How well do first-principles methods describe CsCu2Br3 (Cmcm)?

Volume
- calculated, PBE: 31.33 Å³/atom
- calculated, SevenNet-0 (machine-learned potential): 30.99 Å³/atom
- calculated, r2SCAN: 29.37 Å³/atom
- calculated, MACE-MPA-0 (machine-learned potential): 31.97 Å³/atom
- calculated, revPBE: 35.9 Å³/atom
- calculated, LDA: 26.37 Å³/atom
- calculated, r²SCAN+SOC: 29.37 Å³/atom
- calculated, HSEsol: 28.63 Å³/atom
- calculated, PET-OMat-S (machine-learned potential): 30.71 Å³/atom
- calculated, AM05: 29.31 Å³/atom
- calculated, r²SCAN+rVV10: 27.91 Å³/atom
- calculated, PET-OMAD-S (machine-learned potential): 27.86 Å³/atom
- calculated, PBEsol: 28.64 Å³/atom
- calculated, WC: 27.65 Å³/atom
- lab: 29.52 Å³/atom (diffraction)

Band gap
- calculated, LDA: 1.74 eV
- calculated, PBE+D3: 1.48 eV
- calculated, r²SCAN+SOC: 1.88 eV
- calculated, r2SCAN: 1.90 eV
- calculated, GW (G0W0 from HSE06): 3.54 eV
- calculated, WC: 1.71 eV
- calculated, LAK: 2.40 eV
- calculated, PBE+SOC: 1.82 eV
- calculated, rSCAN: 2.25 eV
- calculated, PBEsol: 1.71 eV
- calculated, PBE: 1.47 eV
- calculated, revPBE+D3(BJ): 1.84 eV
- calculated, PBE+D3(BJ): 1.47 eV
- calculated, HSE06: 3.09 eV
- lab: 3.89 eV (optical gap, powder, photoluminescence excitation peak at room temperature)